Calculations on tetragonal CaRhH [P4/mmm] with r2SCAN yield a formation energy of -0.53 eV per atom. Calculations on orthorhombic Ag2BaGeSe4 [I222] with r2SCAN yield a formation energy of -0.85 eV per atom. With PBEsol, we obtain for hexagonal RhPdSi [P-62m] a formation energy of -0.74 eV per atom. With r2SCAN, we obtain for Ti2SiN [P63/mmc] a formation energy of -1.29 eV per atom. Calculations on tetragonal ReBe12 [I4/mmm] with r2SCAN yield a formation energy of -0.12 eV per atom. With r2SCAN+rVV10, we obtain for La2Te2S [Cmc21] a formation energy of -2.07 eV per atom. With HSE06, we obtain for orthorhombic Cd2AlSbSe2 [Pmn21] a formation energy of -0.62 eV per atom. With r2SCAN, we obtain for orthorhombic SrPdS2 [Cmcm] a formation energy of -1.38 eV per atom. With PBEsol, we obtain for tetragonal K2TlAlTe4 [I-42m] a formation energy of -0.62 eV per atom. Experiment gives P4O10 (hexagonal, R3c) a formation enthalpy of -2984 kJ/mol (298 K). Calculations on trigonal P2O5 [P321] with r2SCAN yield a formation energy of -2.05 eV per atom. When MoB (I41/amd) is measured, the formation enthalpy is -103.9 kJ/mol (powder, 298 K). With r2SCAN, we obtain for MoB [I41/amd] a formation energy of -0.52 eV per atom. With r2SCAN+rVV10, we obtain for orthorhombic Li2PdPt [Pnnm] a formation energy of -0.49 eV per atom. With r2SCAN, we obtain for zircon-type ScVO4 [I41/amd] a formation energy of -3.14 eV per atom. With r2SCAN+rVV10, we obtain for monoclinic KCrSnS4 [Pm] a formation energy of -1.01 eV per atom. Calculations on orthorhombic Li2MgF4 [Cmmm] with rev-vdW-DF2 yield a formation energy of -3.26 eV per atom. Calculations on tetragonal AcHO [P42/mmc] with r2SCAN+D4 yield a formation energy of -2.37 eV per atom. Calculations on trigonal Sn3Se2S4 [P-3m1] with r2SCAN+rVV10 yield a formation energy of -0.48 eV per atom. Calculations on KCuO2 [Cmcm] with r2SCAN yield a formation energy of -1.06 eV per atom. With HSE06, we obtain for Ruddlesden-Popper Sr2SnO4 [I4/mmm] a formation energy of -2.43 eV per atom. Calculations on hexagonal Cs2W3O9(TeO3) [P63] with r2SCAN yield a formation energy of -2.19 eV per atom. With r2SCAN, we obtain for monoclinic K2TaO3(OH) [Cm] a formation energy of -2.37 eV per atom. With r2SCAN, we obtain for tetragonal Au2BeGaPb [P4/nmm] a formation energy of -0.05 eV per atom. With r2SCAN+rVV10, we obtain for tetragonal Cs2BaH4 [P42/ncm] a formation energy of -0.38 eV per atom. With r2SCAN, we obtain for orthorhombic ThSbS [Immm] a formation energy of -1.58 eV per atom. Calculations on tetragonal CaY2Se4 [I-42d] with r2SCAN yield a formation energy of -2.17 eV per atom. With PBEsol, we obtain for cubic MgAuIn [F-43m] a formation energy of -0.41 eV per atom. Calculations on orthorhombic GaAl3O6 [Pna21] (non-spin-polarized) with r2SCAN yield a formation energy of -2.98 eV per atom. With PBE0, we obtain for rhombohedral LuAl(BO3)2 [R-3] a formation energy of -3.03 eV per atom. Calculations on hexagonal CaMg2Bi2 [P63/mmc] with r2SCAN+rVV10 yield a formation energy of -0.64 eV per atom. With r2SCAN, we obtain for monoclinic CaNbO3(OH) [Cm] a formation energy of -2.70 eV per atom. With r2SCAN+rVV10, we obtain for orthorhombic GaBr2 [Pnna] a formation energy of -0.82 eV per atom. Calculations on tetragonal RbRhP [P4/nmm] with optB86b-vdW yield a formation energy of -0.62 eV per atom.